1. β-GaSe [P63/mmc], sheet, 3 layers: HSE06@PBE calculated bandgap energy 2.00 eV [observed: GaSe (P63/mmc): band gap 2.3 eV (film, 3 layers, 77 K, scanning tunnelling spectroscopy)]
2. O2 Si1 [C222_1, #20], (110) slab, film 12.9 angstroms in thickness: HSE06@PBE calculated bandgap energy 4.16 eV [observed: bulk O2 Si1 (phase not stated): band gap 9.0 eV (indirect)]
3. HfZrGe2Si2 [F222]: PBE calculated bandgap energy 0.00 eV
4. InGaO3 II, (10-10) slab, film 11.5 angstroms in thickness: HSE06@PBE calculated bandgap energy 2.57 eV [observed: bulk InGaO3 (β-Ga2O3 type, C2/m): band gap 3.3 eV (approximate)]
5. Ge4 Si1 Sn1 [P3m1, #156], (11-20) slab, hydrogen-terminated film, 4.1 Å thick: r2SCAN calculated bandgap energy 2.14 eV
6. Ge5 S1 Se1 Te3 [Cm, #8], (010) slab, film 6.2 angstroms in thickness: PBE0@PBE calculated bandgap energy 1.74 eV
7. As2 Ge1 Pb1 [Cm, #8], two-dimensional (2D) nanosheet, 1-layer: LDA calculated bandgap energy 0.68 eV
8. O4 Pb1 Sn3 [Amm2, #38], two-dimensional (2D) nanosheet, 2 layers thick: LAK calculated bandgap energy 1.34 eV
9. fcc In, (001) slab, film 21.1 angstroms in thickness: LDA calculated bandgap energy 0.00 eV [observed: bulk In (I4/mmm): band gap 0 eV (a metal, no gap)]
10. S1 Se1 W1 [C2/m, #12], two-dimensional (2D) nanosheet, 1-layer: r2SCAN+D3(BJ) calculated bandgap energy 1.83 eV [observed: S1 Se1 W1 (P3m1): optical gap 1.9 eV (film, 1 layer, 0 K, photoluminescence)]
11. Al1 As3 Ga1 In1, film with its surfaces parallel to the (010) planes, ~10 Å slab cut parallel to the {100} planes of the tetragonal parent structure: HSE06@PBE calculated bandgap energy 1.43 eV
12. GeTe [Pnma], (001) surface, 4.3 Å film: PBE (remark: doubtful) calculated bandgap energy 0.62 eV [observed: bulk GeTe (amorphous): optical gap 0.7 eV (298 K, Tauc gap)]
13. Co2 Sn1 Zn1 [P4/mmm, #123]: RPBE calculated bandgap energy 0.00 eV
14. Bi1 Sb1 Se1 Te2 [R3m, #160], two-dimensional (2D) nanosheet, 2 layers thick: PBEsol+D3(BJ) calculated bandgap energy 0.38 eV
15. B4 MgO, (11-20) slab, film 5.0 angstroms in thickness: LDA calculated bandgap energy 2.51 eV [observed: bulk MgO (cubic, Fm-3m): band gap 7.5 eV]
16. Ta2O5 [Cmmm], (100) surface, 3.9 Å film: PW91 calculated bandgap energy 2.75 eV [observed: bulk Ta2O5 (phase not stated): band gap 4.2 eV (300 K)]